Computed values

Task: estimate the BLYP result for ceria (CeO₂) (space group Fm3̄m, no. 225).
Answer: Γ-point TO mode frequency 241 cm-1
When it is measured, the zone-centre TO phonon is 274 cm⁻¹ (F1u mode).

Q: What does revTPSS give for iridarsenite (IrAs₂)?
A: The cell volume per atom is 17.4 Å³/atom.
In the lab, it shows a volume of 17.34 Å³/atom (diffraction).

Task: estimate the revPBE+D3 result for clausthalite (PbSe).
Answer: clamped-ion dielectric permittivity ε(∞) 21.4
When PbSe (Fm-3m) is measured, the electronic permittivity is 22.9.

Q: What does vdW-DF2 give for CeSi (space group Pnma, no. 62)?
A: The cell volume per atom is 25.8 Å³/atom.
As measured, it has a volume of 24.42 Å³/atom (diffraction).